Simulation summary

When AgIr7 [P4/mmm, tetragonal] is calculated with HSE12s+SOC, the computed bandgap energy is 0.00 eV.
When Cr2Mn3Al [P4/mmm, tetragonal] ((001) biaxial strain, ε = +3%) is calculated with HSE06 hybrid DFT, the computed bandgap energy is 0.00 eV.
When ilmenite-type MnNiO3 [R-3] (-3% biaxial strain in the (0001) plane, other dimensions held) is calculated with PBEsol+DMFT, the computed bandgap energy is 2.25 eV. In experiments on MnNiO3 (rhombohedral, R-3), the band gap is 2.2 eV (nanostructure, UV-visible absorption).
We ran r2SCAN meta-GGA on Al2Sn2Se3S [Fmm2, orthorhombic] (uniaxially strained by -3% along [010]) and found that its computed bandgap energy is 0.00 eV.
When cubic AlP ((110) biaxial strain, ε = -1%) is calculated with WC, the computed bandgap energy is 1.33 eV. In experiments on unstrained AlP (F-43m), the band gap is 2.45 eV (300 K, indirect).
We ran PBEsol+DMFT on HfTiLi [P4/nmm, tetragonal] and found that its computed bandgap energy is 0.00 eV.
When wurtzite ZnTe [P6_3mc, hexagonal] (shear strain of +3.6% between the [11-20] and [0001] directions) is calculated with DSH, the computed bandgap energy is 2.48 eV. Experiment gives ZnTe (P63mc) a band gap of 2.3 eV (nanostructure, micro-photoluminescence of single nanowires at room temperature).
We ran HSE12 on LiIn3As2Te2 [P-4m2, tetragonal] and found that its computed bandgap energy is 1.40 eV.
We ran TPSS on L12 SnPt3 [Pm-3m] and found that its computed bandgap energy is 0.00 eV.
We ran r2SCAN+rVV10 on CsPbInCl6 [P312, trigonal] and found that its computed bandgap energy is 3.85 eV.
We ran RS-DDH on Pb3MgSe2Te2 [R3m, rhombohedral] (in the Pb3CdSe2Te2 lattice) and found that its computed bandgap energy is 0.98 eV.
When CsBiSeS [Cm] is calculated with PBEsol+D3, the computed bandgap energy is 0.97 eV.